Simulation summary

1. PbC$_{2}$O$_{4}$ (lead oxalate) [P4$_{2}$/mnm]: HSE06 hybrid DFT computed energy band gap 3.7 eV
2. MoNbSr$_{2}$O$_{6}$ [I4/m]: r²SCAN+U average volume per atom 13 Å³ per atom
3. Cr$_{2}$BaRb$_{2}$O$_{8}$ [R-3m]: r²SCAN+rVV10 average volume per atom 16 Å³ per atom
4. In$_{2}$O$_{3}$ (indium oxide) [Pnma]: r2SCAN meta-GGA formation energy per atom -1.6 eV/atom; vs measured: In2O3 (Ia-3): formation enthalpy = -925.8 kJ/mol (298 K, Kubaschewski thermochemical tables)
5. Cs2PoO3 [P-3]: r2SCAN meta-GGA formation energy per atom -1.4 eV/atom
6. TaCBr [P3m1]: r²SCAN+rVV10 average volume per atom 19 Å³ per atom
7. KB$_{5}$C [I4/mmm]: r2SCAN meta-GGA modulus of rigidity 132.8 GPa, Young modulus 310 GPa
8. FeNa$_{2}$BO$_{4}$ [Pc]: r²SCAN+U formation energy per atom -2.1 eV/atom